Computed values

| crystal | symmetry | system | method | remark | volume [Å³/atom] | experimental value |
|---|---|---|---|---|---|---|
| TiZrCN | P4/mmm | +3% uniaxial strain along [100] | r2SCAN | - | 12 | - |
| rock-salt AlN | - | -2% biaxial strain in the (001) plane | PET-MAD-S 1.6+D3(BJ) (machine-learned potential) | - | 8 | unstrained AlN (P63mc): volume 10.43 Å³/atom (diffraction) |
| orthorhombic ordered Hf0.6Ti0.4N | Immm, No. 71 | - | SevenNet-l3i5 (machine-learned potential) | - | 11 | - |
| cubic K2AgSbBr6 | Fm-3m, No. 225 | at 3 GPa | LDA | - | 30 | - |
| orthorhombic perovskite KNbO3 | - | started as Amm2 | revPBE | - | 14 | volume 12.94 Å³/atom (diffraction) |
| hexagonal graphite (C) | - | - | GFN1-xTB (tight binding) | - | 9 | volume 8.82 Å³/atom (diffraction) |
| ZrSiC2 | P3m1 | - | PET-OMAD-S (machine-learned potential) | - | 13 | - |
| In4Ga2N3As3 | Cm | - | PBE+D3(BJ) | - | 20 | - |
| Fe2AlO4 spinel | - | +1.5% biaxial strain in the (111) plane | CHGNet 0.3.0 (machine-learned potential) | doubtful: the cells may differ in a second way, such as a distortion that only some of them made, so their differences needn't come from the stated change | 11 | - |
| cubic LuAuSn | F-43m, No. 216 | +1.6% uniaxial strain along [001] | PBE | - | 25 | unstrained LuAuSn (F-43m): volume 23.58 Å³/atom (diffraction) |
| Cr4S3Se3 | R3 | -0.8% uniaxial strain along [0001] | r2SCAN | - | 19 | - |
| calcio-olivine (Ca2SiO4) | - | - | CHGNet 0.3.0 (machine-learned potential) | - | 14 | volume 13.81 Å³/atom (diffraction) |